Simulation summary

Compound; Symmetry; Case; Method; Remark; Result; measured
Sn3S2Te4; P3m1, #156; -; MS-PBEl; doubtful: it includes the strain energy of another functional's geometry; heat of formation -0.1 eV/atom; -
LaCa3Se4; Cmmm, #65; uniaxial strain ε = -1.5% along [010]; PET-OMAD-S (machine-learned potential); -; cell volume per atom 26 A^3/atom; -
MgAg2Cl2Br2; Cmmm, #65; -; vdW-DF2; -; heat of formation -1.2 eV/atom; -
CdNiPtTi; I-4m2, #119; -; SevenNet-0 (machine-learned potential); doubtful: it relaxed to a cell whose proportions differ from the given one's by over 8%; cell volume per atom 16 A^3/atom; -
Ga2Cu2ZrHf; P-6m2, #187; P-6m2 atomic arrangement with 25% mixed pairs; DFT-r2SCAN; -; heat of formation -0.5 eV/atom; -
SiO2; P1, #1; uniaxial strain ε = +2% along [100]; DFT-HSE06; -; calculated energy gap 7.5 eV; unstrained SiO2 (amorphous, fused silica): band gap = 9.0 eV (298 K)
PtFe3; P2/m, #10; -; DFT (LDA); -; calculated energy gap 0.0 eV; -
ZnFe2RuC; P4/mmm, #123; uniaxial strain ε = +1.2% along [001]; DFT-PBEsol; -; mean transverse normal strain -0.239 %; -
ZrTiZnGa; I-4m2; -3.6% biaxial strain in the (001) plane, other dimensions held; DFT (LDA); -; calculated energy gap 0.0 eV; -
Al4CoRu5; P4/mmm, #123; -; PET-OMat-S (machine-learned potential); -; lowest optical phonon frequency at Γ (imaginary shown as negative) 82.87 cm⁻¹; -
Cu8Co; I4/mmm; -; DFT-PBEsol; -; "density of states within about 0.2 eV of the Fermi energy 0.534 states/eV per atom; spin polarization P close to the Fermi level -39.20 %; highest spin moment of any atom 1.221 μB"; -
InAu6O8; Fm-3m, #225; -; DFT-r2SCAN; doubtful: two programs disagree under PBEsol; "mean nearest-neighbour distance 2.117 Å; ⟨d⟩ from the Au site to its 4 NNs 2.100 Å"; -
Cu2AlGaTe4; Pc; -; DFT-HSE06; -; cell volume per atom 28 A^3/atom; -
Zn3HgSTe3; R3m, #160; (0001) plane strained biaxially by +1.5%; DFT-HSE06; -; calculated energy gap 0.6 eV; -
CuLiCl3; Cmc21, #36; -; HSE06+D3(BJ); -; calculated energy gap 2.3 eV; -
Zr3Se; Cmcm, #63; -; DFT-PBEsol; -; heat of formation -0.8 eV/atom; -
body-centered cubic Ag; -; under 5 GPa; SCC-DFTB (tight binding); -; cell volume per atom 18 A^3/atom; Ag (Fm-3m) at ambient pressure: volume = 17.05 Å³/atom (293 K, diffraction)
FeGe2; I4/mcm; +2% uniaxial strain along [100]; DFT-PBEsol; -; "spin polarization P close to the Fermi level -21.21 %; highest spin moment of any atom 1.212 μB; ΔE vs. the undeformed cell 4.602 meV atom⁻¹; uniaxial normal stress (compression negative) 5.377 GPa"; unstrained FeGe2 (I4/mcm): ordered moment = 1 μB (for Fe, 4.2 K, approximate)
GaTl2Cs3O6; C2/m, #12; (010) plane strained biaxially by +1.5%; DFT-PBEsol; doubtful; direction-averaged hole mass m_h (harmonic mean) 1.798 m₀; -
GaCo6Mn5; Cmmm, #65; -; DFT-r2SCAN; without LO-TO splitting; highest optical phonon frequency at Γ 315 cm⁻¹; -
Mg4La4N4SO3; Cm; +1.5% biaxial strain in the (001) plane; PBEsol0; -; calculated minimum direct band gap 2.578 eV; -
ScSrBa2O6; Fm-3m, #225; -; PBEsol+SOC; -; calculated energy gap 0.0 eV; -
InHf2N; R-3m, #166; [11-20] axis strained by +2%, remaining dimensions unchanged; MS1; doubtful; mean carrier speed at the Fermi energy 4.541 10⁵ m/s; -
Ta5TiNb2; Imm2, #44; -; r2SCAN+rVV10; -; calculated energy gap 0.0 eV; -